Simulation summary

MgW2Si2 [P4/mbm]; DFT (r2SCAN); volume 14 Å³ per atom
ordered MoSb0.5P0.5 [Pmn21]; DFT-PBEsol; phonon-limited resistivity at 300 K 76 μΩ cm
Zr6NiIn2 [P-62m]; OFR2; calculated band gap 0.0 eV
K2CdSiTe4 [I-42m], +2.4% shear strain between [110] and [001]; DFT-PBEsol (remark: doubtful); mean electronic relative permittivity 7.363; long-wavelength refractive index (mean over directions) 2.713
SrCaAuSb [F-43m], +0.75% uniaxial strain along [100]; DD-r2SCANH; calculated smallest direct gap 0.914 eV
SnB2O3Cl2 [P31m]; DFT (r2SCAN); mean electronic relative permittivity 4.710; long-wavelength refractive index (mean over directions) 2.170; birefringence (extraordinary less ordinary index) -0.069
NiAs-type NbS [P63/mmc], +2% uniaxial strain parallel to [1-100]; hybrid DFT (HSE06) (remark: without LO-TO splitting); highest zone-center phonon 391 cm⁻¹
Ag3In2Ge [P6/mmm]; OFR2; formation energy 0.1 eV per atom
Ti3Mo2Ni [P4/mmm]; DFT (r2SCAN); phonon-limited resistivity at 300 K 36 μΩ cm
Al7GaC2O8 [Cm]; DFT (r2SCAN); electron effective mass 0.39 electron masses
In2BiSe [R-3m], using the In2BiTe cell parameters; PET-OMat-S (machine-learned potential); lowest optical phonon at the zone centre (negative if imaginary) 41.30 cm⁻¹
NaAg2TlCl6 [R3]; PET-OMat-S (machine-learned potential); elastic constant C44 4.86 GPa; Poisson's ratio (Hill average) 0.415; longitudinal speed of sound in a polycrystal 2.835 km/s; transverse speed of sound in a polycrystal 1.079 km/s; elastic Debye temperature 123.0 K
Fe2CoPt3 [P2/m]; PBEsol+SOC; density of states within about 0.2 eV of the Fermi level 0.910 states/eV per atom; largest spin moment on one atom 2.962 μB; largest orbital moment on one atom, in size 0.079 μB
BaSrH2N2 [Amm2]; DFT-PBEsol; calculated band gap 0.8 eV
tungstenite (WS2) [P63/mmc], strained +6.75% in shear between [0001] and [1-100]; r2SCAN+D3(BJ); lowest optical phonon at the zone centre (negative if imaginary) 17.22 cm⁻¹
BaGe2 [P-3m1]; r2SCAN+rVV10; volume 27 Å³ per atom; vs experiment: BaGe2 (I41/amd): volume 27.76 Å³/atom (diffraction)
ordered In0.25Al0.75As [Pmm2]; DFT-PBEsol; calculated band gap 1.2 eV
ordered Al0.5Ga0.5Sb [P-4m2]; r2SCAN+rVV10; calculated band gap 0.7 eV
BaCdPt2In [F222]; HISS+SOC; volume 24 Å³ per atom
RbKTl2BrCl3 [Pm]; PET-MAD-S 1.6 (machine-learned potential); volume 35 Å³ per atom
MgSm3Y2 [P4/mmm]; SevenNet-l3i5 (machine-learned potential); lowest optical phonon at the zone centre (negative if imaginary) 37.89 cm⁻¹
Nb2Pt [I4/mcm]; LDA (VWN); density of states within about 0.2 eV of the Fermi level 0.969 states/eV per atom
Zr4Rh4As3P [P-43m]; DFT (LDA); volume 18 Å³ per atom
SnHg3ZnS5 [R3m]; DFT-PBEsol; electron effective mass 0.07 electron masses